Computed values

| formula | space group | functional | mean atomic volume [Å³ per atom] | observed |
|---|---|---|---|---|
| C12H24Br2FeN24O6 | P-1, triclinic | r²SCAN+rVV10 | 10 | volume 10.51 Å³/atom (173 K, diffraction) |
| BaPdPt2In4 | R-3m | r²SCAN | 23 | - |